Co3B (Pnma), (100) surface, 7.6 Å film
functional: MACE-MPA-0 (machine-learned potential)
specific surface energy: 2.78 J/m2

HfPtS3Se, two-dimensional structure
functional: r2SCAN
remark: doubtful
electron affinity χ: 5.28 eV

tetragonal PdCuAsO (P4/nmm)
functional: WC
electronic DOS in a window of about ±0.4 eV centered on the Fermi energy: 0.545 states/eV per atom

monoclinic LaAgSeTe (P21/c), sulfur substituting for tellurium, 1-in-8 replacement
functional: mBEEF
remark: doubtful: it includes the strain energy of another functional's geometry
ΔE_sub: -0.30 eV

stannite Cu2HgSnSe4 (I-42m), chlorine substituting for selenium, 1-in-16 replacement
functional: r²SCAN+D3(BJ)
computed gap between the highest occupied and lowest unoccupied levels: 0.000 eV

cubic CaZnSn (110) surface (F-43m), film 7.0 angstroms in thickness
functional: PBEsol
remark: doubtful
electronic DOS in a window of about ±0.2 eV centered on the Fermi energy: 0.267 states/eV per atom

CaZrSi2O7 (C2)
functional: MACE-MPA-0 (machine-learned potential)
volume per atom: 12.9 Å³/atom
measured: volume 12.38 Å³/atom (diffraction)

hexagonal Ta2Ni3Al (10-10) surface (P63/mmc), film 8.4 angstroms in thickness
functional: EAM (force field)
specific surface energy: 2.12 J/m2

SrO2 (Cmcm), Ca substituting for Sr, 1 in 12
functional: r2SCAN
length of lattice vector a: 5.093 angstrom
b-axis length: 8.271 angstrom
c lattice constant: 4.870 angstrom
average bond length at the dopant site (8 nearest neighbors): 2.457 angstrom
atomic volume change ΔΩ/Ω_0: -1.625 %

tetragonal CrPO5 (P4/n), two-dimensional structure, 1L nanosheet
functional: HISS
largest atomic spin magnetic moment: 0.984 μB

tetragonal Hf3ZrPd2 (P4mm)
functional: N12-SX
electronic DOS in a window of about ±0.2 eV centered on the Fermi energy: 0.483 states/eV per atom

Ag3BiSe4 (I-42m), Hg substituting for Ag (site 1 of 2), 1 in 12
functional: r2SCAN
length of lattice vector a: 6.135 angstrom
c lattice constant: 12.15 angstrom
average bond length at the dopant site (4 nearest neighbors): 2.691 angstrom
atomic volume change ΔΩ/Ω_0: 0.961 %

tetragonal Ca2Pt4GaSn3 (P-4m2), neutral hydrogen interstitial, simulation box of 30 atoms
functional: r2SCAN
maximum host-atom displacement: 0.250 angstrom

tetragonal Cs2RbTiF6 (I4/m)
functional: r2SCAN
remark: doubtful: the run may have ended in a false, metastable or unconverged electronic or spin state
electronic DOS in a window of about ±0.4 eV centered on the Fermi energy: 0.293 states/eV per atom
spin polarisation near the Fermi level: 99.99 %

tetragonal MgNiAu6 (P4/mmm)
functional: mBEEF
electronic DOS in a window of about ±0.4 eV centered on the Fermi energy: 0.451 states/eV per atom

rhombohedral Cd7HgS7Se (R3m), neutral selenium-on-sulfur antisite defect (site 6 of 7), 48-atom host supercell, chemical potentials taken from the elemental phases
functional: r2SCAN
E_f: 0.15 eV

B2 PdAl (Pm-3m), magnesium substituting for palladium, 1-in-16 replacement
functional: rev-vdW-DF2
remark: doubtful: it includes the strain energy of another functional's geometry
ΔE_sub: 2.05 eV

hexagonal Zr4ZnC2Bi (P-6m2), neutral zirconium-on-bismuth antisite defect, 32-atom host supercell, chemical potentials taken from the elemental phases
functional: PBEsol
E_f: 1.22 eV

tetragonal Zr2TaSi2 (P4/mbm)
functional: r2SCAN
length of lattice vector a: 6.859 angstrom
c lattice constant: 3.745 angstrom
density: 7.909 g/cm³
mean nearest-neighbour distance: 2.592 angstrom
smallest interatomic separation: 2.432 angstrom

Rh2CoAl3 (P4/mmm), neutral Co vacancy, 24-atom cell, from the pure elements
functional: r2SCAN
E_f: 1.34 eV

trigonal Hf3TiBi2P2 (11-20) surface (P3m1), film 5.6 angstroms in thickness
functional: HSE06
remark: doubtful
electron affinity χ: 4.12 eV

monoclinic Cd4Zn2S3Te3 (Cm)
functional: Stillinger-Weber (force field)
volume per atom: 27.0 Å³/atom

monoclinic Ba2C2Br (C2/c)
functional: PBEsol
computed band gap: 0.00 eV

monoclinic Hf4Zr3C7 (Cm)
functional: r2SCAN
length of lattice vector a: 5.722 angstrom
b-axis length: 3.303 angstrom
c lattice constant: 18.97 angstrom

CsKLi2Cd2O4 (Cm)
functional: BLYP
formation energy per atom: -1.45 eV per atom

Ba2InPbP, (010) film, about 10 Å thick (on the ordered crystal's own axes), with Ga for the outermost In
functional: HSE06
electron affinity χ: 3.05 eV

monoclinic SnZnSeTe (Cm), antimony substituting for selenium, 1-in-9 replacement
functional: r²SCAN+rVV10
length of lattice vector a: 12.18 angstrom
b-axis length: 4.204 angstrom
c lattice constant: 4.406 angstrom
mean distance between the dopant and the closest atom: 2.732 angstrom
atomic volume change ΔΩ/Ω_0: -0.196 %

tetragonal SrRhAuGa2 (110) surface (P4/nmm), film 8.7 angstroms in thickness
functional: r²SCAN+D3(BJ)-ATM
E_vac − E_F: 3.75 eV

tetragonal MgLa2Y (P4mm), neutral yttrium-on-lanthanum antisite defect (next to 8 La and 4 Y), 32-atom host supercell, chemical potentials taken from the elemental phases
functional: SevenNet-0 (machine-learned potential)
E_f: 0.03 eV

CsKLi2TiSe4 (P2)
functional: r2SCAN
volume per atom: 29.5 Å³/atom

cubic Y2RuCo (Fm-3m)
functional: SevenNet-l3i5 (machine-learned potential)
lowest q = 0 optical phonon frequency ν_opt (minus sign if imaginary): 124.1 cm-1

orthorhombic GeSiO4 (010) surface (Cmmm), film 6.1 angstroms in thickness
functional: HSE06
computed band gap: 4.63 eV